DFT results

crystal, symmetry, system, observed, theory, remark, result
Cs4Mg2Cd2As3P, "Fmm2, orthorhombic", -, -, DFT (r2SCAN), -, hole mass (harmonic mean over directions) 0.581 m_e; energy of mixing from Cs2MgCdP2 and Cs2MgCdAs2 in the P-4m2 structure 1.491 meV/atom
In2AlGaSbAs3, Cm, -, -, DFT (PBEsol), -, lowest optical phonon at the zone centre (negative if imaginary) 55.51 cm⁻¹
WAu4, "R-3m, rhombohedral", -, -, DFT (r2SCAN), without LO-TO splitting, highest zone-center phonon 165 cm⁻¹
ordered Rb1.5K0.5S, "P-4m2, tetragonal", -, -, DFT (r2SCAN), -, theoretical band gap 2.37 eV
Ca2SnTe3, "Immm, orthorhombic", [010] axis strained uniaxially by +1%, -, DFT (r2SCAN), -, volume 33.0 Å³ per atom
cubic titanium disulfide, "Fd-3m, cubic", -, -, GFN1-xTB (tight binding), -, lowest optical phonon at the zone centre (negative if imaginary) 25.73 cm⁻¹
NaLiCdSnS3Se, P1, -, -, WC, doubtful, hole mass (harmonic mean over directions) 1.874 m_e
Zn6In2N, "Fm-3m, cubic", -, -, DFT (PBEsol), "doubtful: the k-mesh, or the interpolation on it, may be too coarse", density of states within about 0.2 eV of the Fermi level 0.231 states/eV per atom
r-BN, R3m, at 1.5 GPa, BN (F-43m) at ambient pressure: volume 5.91 Å³/atom (diffraction), GFN1-xTB (tight binding), -, volume 8.5 Å³ per atom
GaB3P4, "Cm, monoclinic", -, -, DFT (r2SCAN), -, mean distance from B to its 4 nearest neighbours 2.025 Å; mean distance from Ga to its 4 nearest neighbours 2.221 Å
cubic BAs, F-43m, -, "a = 4.77 Å (zincblende), density 5.22 g/cm³ (zincblende, 300 K)", hybrid DFT (HSE06), -, lattice constant a 4.772 Å; density 5.242 g/cm³; mean distance to the nearest neighbour 2.066 Å; shortest distance from As to its first shell of neighbours 2.066 Å; longest distance from As to its first shell of neighbours 2.066 Å
ordered Sn0.6Si0.3Ge0.1, "R3m, rhombohedral", [11-20] axis strained uniaxially by -0.5%, -, hybrid DFT (HSE06), -, volume 28.8 Å³ per atom
VZrPtS6, "P3m1, trigonal", at the lattice parameters of HfZrPtS6, -, rVV10, -, density of states within about 0.2 eV of the Fermi level 0.408 states/eV per atom; spin polarisation near the Fermi level 79.87 %; largest spin moment on one atom 1.273 μB
Ta5V, "P4/mmm, tetragonal", -, -, HISS, -, theoretical band gap 0.00 eV
Zn5STe4, R3m, -, -, vdW-DF-cx, -, theoretical band gap 0.57 eV
Ag2In2Se3Te, "C2, monoclinic", -, -, PBEsol+D3, -, formation energy -0.29 eV per atom
CdZnSeTe, "P3m1, trigonal", "biaxial ε∥ = -4.5%, (0001) plane", -, DFT (PBEsol), -, lowest optical phonon at the zone centre (negative if imaginary) 20.21 cm⁻¹
Sr2PdPtO6, "P312, trigonal", -, -, DFT (PBEsol), -, hole mass (harmonic mean over directions) 2.377 m_e; shear modulus (Hill average) 41.99 GPa; Young's modulus (Hill average) 110.2 GPa; highest zone-centre vibration of the computed cell 620.9 cm⁻¹; energy of mixing from SrPdO3 and SrPtO3 in the P6322 structure -2.322 meV/atom; Poisson's ratio (Hill average) 0.312
ScRhPd2, "P4/mmm, tetragonal", -, -, DFT (r2SCAN), without LO-TO splitting, highest zone-center phonon 225 cm⁻¹
Sr2AuO2Br, "R-3m, rhombohedral", -, -, DFT (r2SCAN), -, theoretical smallest direct gap 2.927 eV
W2RhC, "P6_3/mmc, hexagonal", -, -, DFT (PBEsol), -, phonon-limited resistivity at 300 K 22.1 μΩ cm
Ti2InS, "R3m, rhombohedral", -, -, hybrid DFT (HSE06), doubtful: it includes the strain energy of another functional's geometry, formation energy -0.84 eV per atom
HfTiNbSn, "P4mm, tetragonal", -, -, PET-OMat-S (machine-learned potential), -, shear modulus (Hill average) 47.14 GPa; Young's modulus (Hill average) 124.8 GPa; elastic constant C11 153.7 GPa; elastic constant C12 116.6 GPa; elastic constant C13 83.74 GPa; elastic constant C33 185.7 GPa
NaAgSe, "Cmme, orthorhombic", -, -, DFT (PBEsol), -, electron effective mass 0.37 electron masses